* wurtzite aluminum antimonide (P6$_{3}$mc), 0.5 GPa: GW (G0W0@PBE) computed direct band gap 1.595 eV; vs observed: AlSb (F-43m) at ambient pressure: smallest direct gap = 2.3 eV
* zinc-blende BeS (F-43m): PET-OMat-S (machine-learned potential) longitudinal wave velocity of the polycrystalline aggregate 8.738 km s⁻¹, transverse sound velocity v$_{t}$ of the polycrystalline aggregate 5.257 km s⁻¹, Debye characteristic temperature from elastic data 709.7 K